[DFT (r2SCAN)] YAuSi (space group No. 186): lattice parameter a = 4.254 Å, c = 7.909 Å, D_calc = 8.413 g/cm^3, mean nearest-neighbor separation = 2.677 Å; vs expt.: a = 4.288 Å (single crystal, single-crystal diffractometry)
[DFT (r2SCAN)] Fe4Al3 (space group I4/mmm), +1.5% uniaxial strain along [001]: lattice parameter a = 3.013 Å, c = 19.71 Å, D_calc = 5.648 g/cm^3, mean nearest-neighbor separation = 2.502 Å, d_min(Fe–first shell) = 2.467 Å, longest Fe–X distance (X = first-shell neighbor) = 3.125 Å
[PET-OMat-S (machine-learned potential)] ScCoC2 (space group P4/nmm): volume = 10.2 A^3/atom
[WC] LiLuC2O6 (space group R-3), +1.6% uniaxial strain along [0001]: computed energy gap = 4.39 eV
[revTPSS] AcScTeO6 (space group No. 149), uniaxial [0001] strain of +1%: energy relative to the unstrained structure = 0.355 meV per atom, uniaxial stress (tension positive) = 1.060 GPa
[DFT (PBEsol)] 4H-ZnS, [1-100], [11-20] shear strain component = +2.25%: lowest optical-branch frequency at the BZ center (negative for an imaginary mode) = 54.71 cm^-1, relative permittivity ε_r (electronic contribution, averaged over directions) = 6.065, n_∞ (orientational average) = 2.463; vs expt.: unstrained ZnS (ZnS type): electronic permittivity 5.07; unstrained ZnS (sphalerite, F-43m): refractive index 2.37 (at 589 nm, mineral)
[DD-r2SCANH] SrO (space group No. 216), fixed BaO cell: computed minimum direct energy gap = 5.346 eV; vs expt.: unstrained SrO (phase not stated): smallest direct gap 5.79 eV (2 K, at X)
[SCAN] ordered ScSe0.5Te0.5 (space group No. 166): DOS near E_F (about ±0.2 eV) = 0.557 states/eV per atom, average band velocity magnitude at E_F = 3.334 10⁵ m/s
[WC] Ca3Ag2Cu (space group No. 65): enthalpy of formation = -0.21 eV atom⁻¹
[DFT (r2SCAN)] Y6C3Se2S (space group No. 12): volume = 19.8 A^3/atom
[DFT (PBEsol)] La2ZnSi (space group Pmc21) (remark: without LO-TO splitting): maximum zone-center phonon frequency (no LO-TO splitting) = 275 cm^-1
[MACE-MPA-0 (machine-learned potential)] Si (space group Ia-3): lowest optical-branch frequency at the BZ center (negative for an imaginary mode) = 116.9 cm^-1
[r2SCAN+SOC] ordered Si2.5Ge0.5C2 (space group No. 8): computed energy gap = 0.00 eV
[MS0] LiRhSe2 (space group No. 166): E_onset (α = 10 μm⁻¹) = 1.607 eV, reflectivity R(λ = 589 nm) = 43.08 %, refractive index at a wavelength of 589 nm = 3.939, extinction coefficient κ (λ = 589 nm) = 1.813, refractive index at a wavelength of 193 nm = 2.283, extinction coefficient κ (λ = 193 nm) = 1.873
[DFT (r2SCAN)] SnPtTe4 (space group Imma): DOS near E_F (about ±0.4 eV) = 0.348 states/eV per atom
[DFT (PBEsol)] CsPbSe3 (space group No. 2): Debye temperature derived from elastic moduli = 110.8 K
[evGW@r2SCAN] RbAgSe (space group P63/mmc), on the lattice of RbAgS: computed minimum direct energy gap = 1.105 eV
[DFT (LDA)] antiperovskite Co4N: DOS near E_F (about ±0.2 eV) = 1.443 states/eV per atom, electron spin polarization in an energy window around E_F = -74.18 %, maximum atom-resolved spin moment = 1.851 μB; vs expt.: Co4N (Pm-3m): ordered moment 1.48 μB (film, for Co, 300 K, XMCD)
[DFT (r2SCAN)] SrCd2O3 (space group Immm): directional harmonic mean hole mass ⟨1/m_h*⟩⁻¹ = 1.094 m₀
[WC] MgSnF6 (space group No. 12) (remark: doubtful): directional harmonic mean hole mass ⟨1/m_h*⟩⁻¹ = 3.672 m₀
[DFT (PBEsol)] chalcopyrite MgSiAs2: elastic stiffness constant C44 = 41.00 GPa, Poisson's ratio (Voigt–Reuss–Hill average) = 0.311, speed of sound (longitudinal, polycrystalline) = 5.241 km/s, S-wave velocity of the polycrystalline material = 2.744 km/s, Debye temperature derived from elastic moduli = 319.5 K
[DFT (PBEsol)] Cd4ZnSTe4 (space group No. 8): volume = 30.7 A^3/atom
[DFT (PBEsol)] Sc6Cr2InS3 (space group No. 12) (remark: not the ground state): DOS near E_F (about ±0.4 eV) = 0.766 states/eV per atom, electron spin polarization in an energy window around E_F = -17.75 %, VRH shear modulus G = 40.24 GPa, Young's modulus E in the Hill approximation = 101.7 GPa, maximum atom-resolved spin moment = 3.763 μB, Poisson's ratio (Voigt–Reuss–Hill average) = 0.263
[mTASK] K2P2SO5 (space group Imm2): directional harmonic mean hole mass ⟨1/m_h*⟩⁻¹ = 4.788 m₀
[DFT (r2SCAN)] Ta3TiVN5 (space group No. 156): volume = 10.2 A^3/atom
[DFT (r2SCAN)] SrSn2Ge2 (space group No. 164): ab-plane electron-phonon resistivity at 300 K = 23.69 μΩ·cm, c-axis electron-phonon resistivity at 300 K = 264.5 μΩ·cm, total EPC strength λ = 0.427, electron mean free path λ (300 K) = 8.825 nm
[hybrid DFT (HSE06)] Cu6GaGe (space group P-6m2), on the lattice of Cu6SnGe: DOS near E_F (about ±0.2 eV) = 0.268 states/eV per atom
[PBE0] YInN2 (space group P3m1): computed minimum direct energy gap = 2.358 eV
[DFT (PBEsol)] Al7P5As2 (space group No. 160): S-wave velocity of the polycrystalline material = 3.976 km/s, Debye temperature derived from elastic moduli = 476.8 K
[rVV10] LaY5Cl6 (space group No. 8): bulk modulus B = 28 GPa
[evGW0@PBEsol] MgZn4S3Se2 (space group No. 160): computed minimum direct energy gap = 2.922 eV
[hybrid DFT (HSE06)] L12-ordered CrPt3, (110) plane strained biaxially by +2.25%: DOS near E_F (about ±0.2 eV) = 0.649 states/eV per atom, electron spin polarization in an energy window around E_F = 20.97 %, maximum atom-resolved spin moment = 3.423 μB, energy relative to the unstrained structure = -9.096 meV per atom, direction-averaged in-plane stress σ_ip (positive for tension) = 7.075 GPa; vs expt.: unstrained CrPt3 (Pm-3m): ordered moment 2.22 μB (for Cr, 300 K, ordered alloy)